{"compound": "GaAs", "system": "(10-10)-oriented slab, about 10 Å thick, with Sb for the outermost As", "method": "HSE06@PBE", "theoretical band gap Eg [eV]": 0.76}
{"compound": "Sr4Mg2P3Cl3", "space_group": "C2/m", "method": "PW91", "remark": "doubtful: so small a gap may close between the k-points", "theoretical band gap Eg [eV]": 0.07}
{"compound": "Na2HCl", "system": "(11-20)-oriented slab, about 7 Å thick ({110} on the underlying cubic axes), with Br for the outermost Cl", "method": "HSEsol", "theoretical band gap Eg [eV]": 4.28}
{"compound": "monoclinic KCu3S2(100)", "space_group": "C2/m", "system": "13.2 Å film", "measured": "bulk KCu3S2 (C2/m): band gap 1.46 eV (powder, UV-vis absorption)", "method": "BLYP", "theoretical band gap Eg [eV]": 0.42}
{"compound": "ZrSSe", "space_group": "P63mc", "measured": "ZrSSe (alloy, P-3m1): band gap 1.32 eV (optical absorption)", "method": "r2SCAN meta-GGA", "theoretical band gap Eg [eV]": 0.00}
{"compound": "Cd3Se2Te", "space_group": "P63mc", "method": "HSE06@PBE", "theoretical band gap Eg [eV]": 0.82}
{"compound": "monoclinic TaMoO4(001)", "space_group": "P21/c", "system": "9.9 Å film", "method": "DFT (PBE)", "remark": "doubtful: the gap is so narrow that the bands may be crossed or inverted", "theoretical band gap Eg [eV]": 0.02}
{"compound": "monoclinic Sn2SSe3", "space_group": "Pm", "system": "2D sheet, 1 layer", "method": "HSE06 hybrid DFT", "theoretical band gap Eg [eV]": 1.47}